Calculated properties

DFT-r2SCAN run on Zr₃V₃C (Fd-3m) finished: magnetization M = 0.00 Bohr magnetons per atom
r2SCAN+rVV10 run on Bi₂(SeO₄)(TeO₃)₂ (C2/c) finished: magnetization M = 0.00 Bohr magnetons per atom
r2SCAN+U run on Ba2Ti5O9 (Pmm2) finished: magnetization M = 0.00 Bohr magnetons per atom
DFT-r2SCAN run on CaPtGa₂ (Cmcm) finished: magnetization M = 0.00 Bohr magnetons per atom
DFT-r2SCAN run on MnFe₂Co (I4/mmm) finished: magnetization M = 0.69 Bohr magnetons per atom
DFT-r2SCAN run on Fe2CoGe (F-43m) finished: magnetization M = 1.47 Bohr magnetons per atom [lab value: saturation moment per atom 1.35 μB (polycrystal, 5 K, SQUID magnetometry at 5 T)]
DFT-r2SCAN run on OsAsP (P2/m) finished: magnetization M = 0.00 Bohr magnetons per atom
r2SCAN+rVV10 run on ordered Sb₂Te₁.₅Se₁.₅ (Cm) finished: magnetization M = 0.00 Bohr magnetons per atom